Calculated properties

Within GGA-PBEsol, a (10-10)-cut slab of Nb2Co3Sn (about 9 Å thick (on the ordered crystal's own axes), with Rh for the outermost Co) is found to have a density of states within about 0.2 eV of the Fermi level of 1.321 states/eV per atom. Within GGA-PBEsol, a (100) film of TiNb2Ga2 (about 14 Å thick (on the ordered crystal's own axes), with In for the outermost Ga) is found to have a density of states within about 0.2 eV of the Fermi level of 0.942 states/eV per atom, a spin polarisation near the Fermi level of -8.97 % and a largest spin moment on one atom of 0.280 μB. Within PBEsol+U, the (010) surface of Cr2O3 (Immm) (7.7 Å film) (remark: not the ground state) is found to have an ionization potential of 4.86 eV. Within r²SCAN, orthorhombic RuCrP2 (Pmc2_1, orthorhombic) is found to have a volume of 12.6 Å³ per atom. The (100) surface of tetragonal Ta3Mo (I4/mmm, tetragonal) (11.5 Å film) was studied in r²SCAN, where its surface energy equals 2.67 J/m². Within GGA-PBEsol, the (100) surface of Ru4NiSi5 (C2/m) (11.7 Å film) is found to have a density of states within about 0.2 eV of the Fermi level of 0.468 states/eV per atom. The (100) surface of tetragonal Pr2BiO2 (I4/mmm, tetragonal) (5.9 Å film) was studied in GGA-PBEsol, where its work function equals 2.81 eV. Within vdW-DF-C09, the (101) surface of tetragonal HfZr2Zn3 (P4/mmm, tetragonal) (12.4 Å film) is found to have a density of states within about 0.2 eV of the Fermi level of 0.847 states/eV per atom. orthorhombic CaLaY2C8 (Imma, orthorhombic) was studied in PET-OMAD-S (machine-learned potential), where its transverse speed of sound in a polycrystal equals 2.953 km/s and its elastic Debye temperature equals 403.1 K. tetragonal YbSi3 (I4/mmm, tetragonal) was studied in r2SCAN+D3(BJ), where its density of states within about 0.4 eV of the Fermi level equals 0.728 states/eV per atom. monoclinic PtNi2Ag3O6 (C2/m, monoclinic) was studied in r²SCAN, where its lattice constant a equals 5.230 Å, its lattice constant b equals 9.042 Å and its lattice constant c equals 6.418 Å. Within GGA-PBEsol, the (100) surface of perovskite NaOsO3 (5.4 Å film) is found to have a density of states within about 0.4 eV of the Fermi level of 0.627 states/eV per atom. A phosphorus atom occupying a sulfur lattice site (PS) in rhombohedral CoTeS2 (R-3m, rhombohedral) (7.14% P) was studied in HSE (remark: doubtful: the cells may differ in a second way, such as a distortion that only some of them made, so their differences needn't come from the stated change), where its density of states within about 0.4 eV of the Fermi level equals 0.181 states/eV per atom. The (100) surface of orthorhombic MgPb2SSe2 (Imm2, orthorhombic) (6.1 Å film) was studied in vdW-DF3-opt2 (remark: doubtful: it includes the strain energy of another functional's geometry), where its surface energy equals 0.81 J/m². The (10-10) surface of rhombohedral NaClF2 (R-3m, rhombohedral) (6.5 Å film) was studied in GGA-PBEsol, where its ionization potential equals 6.65 eV. A gallium atom occupying an aluminum lattice site (GaAl) (site 2 of 3) in tetragonal TaIr4Al5 (P4/mmm, tetragonal) (1 in 20) was studied in HSE, where its substitution energy equals 0.65 eV. tetragonal MgLaSb2 (P4/nmm, tetragonal) was studied in HSEsol, where its density of states within about 0.4 eV of the Fermi level equals 0.377 states/eV per atom. The (10-10) surface of trigonal Nb4V2C3 (P31m, trigonal) (18.2 Å film) was studied in HSE, where its computed band gap equals 0.00 eV. The (100) surface of orthorhombic ordered InP0.2As0.6Sb0.2 (Imm2, orthorhombic) (8.7 Å film) was studied in r²SCAN, where its surface energy equals 0.54 J/m². Sn substituting for In (next to 2 As and 2 P) in In2Ga5P6As (P1) (1 in 4) was studied in GGA-PBEsol (remark: doubtful), where its substitution energy equals 1.00 eV. Within PBEsol+DMFT, tetragonal ordered Mg0.5Zn0.5Rh2Ga (P4/mmm, tetragonal) is found to have a largest lasting moment of a d shell in the paramagnet of 0.042 μB, a largest instantaneous moment of a d shell of 1.107 μB and a mass enhancement of the quasiparticles of 1.112. hexagonal ordered Hf0.125Zr0.875N (P-6m2, hexagonal) was studied in MACE-MPA-0 (machine-learned potential), where its elastic constant C44 equals 113.0 GPa and its Poisson's ratio (Hill average) equals 0.249. The (10-10) surface of hexagonal Ca6Pd2Ge (P-62m, hexagonal) (6.7 Å film) was studied in r²SCAN, where its surface energy equals 0.61 J/m². The (100) surface of Bi2Se2Te (Immm) (10.6 Å film) was studied in HSE, where its computed smallest direct gap equals 0.852 eV. When bulk Bi2Se2Te (alloy, R-3m) is measured, the band gap is 0.25 eV (ARPES at 10-80 K). tetragonal CeRu4Sn6 (I-42m, tetragonal) was studied in HSE, where its volume equals 20.7 Å³ per atom. A neutral native arsenic interstitial (As_i) in rhombohedral AgNi2AsO6 (R3, rhombohedral) (40-atom cell) was studied in PBEsol+DMFT, where its largest lasting moment of a d shell in the paramagnet equals 1.891 μB and its largest instantaneous moment of a d shell equals 1.925 μB. The (100) surface of okayamalite (Ca2B2SiO7) (10.6 Å film) was studied in HSE, where its electron affinity equals 1.02 eV. A neutral bismuth vacancy (VBi) (next to 3 Se and 3 Te) in trigonal Bi2Sb4Se3Te6 (P3m1, trigonal) (45-atom cell, from the pure elements) was studied in rVV10, where its defect formation energy equals 2.33 eV. A germanium atom occupying a gallium lattice site (GeGa) in a sheet of HgGaTeI (1 in 9) was studied in r²SCAN (remark: doubtful), where its net spin moment of the cell equals 0.500 μB and its largest spin moment on one atom equals 0.060 μB. Within r²SCAN, neutral interstitial oxygen (O_i) in trigonal CsAgZrF6 (P312, trigonal) (27-atom cell) is found to have a net spin moment of the cell of 2 μB and a largest spin moment on one atom of 1.024 μB. A neutral tin vacancy (Vac_Sn) in cubic V6AlSn (Pm-3, cubic) (32-atom cell) was studied in HSE, where its density of states within about 0.4 eV of the Fermi level equals 1.038 states/eV per atom. Within r²SCAN, a neutral cobalt vacancy (VCo) in orthorhombic Rb2Co2NiS4 (Fmmm, orthorhombic) (36-atom cell) is found to have a mean outward shift of the defect site's first shell of neighbours of 0.244 Å and a largest shift of a host atom of 0.286 Å.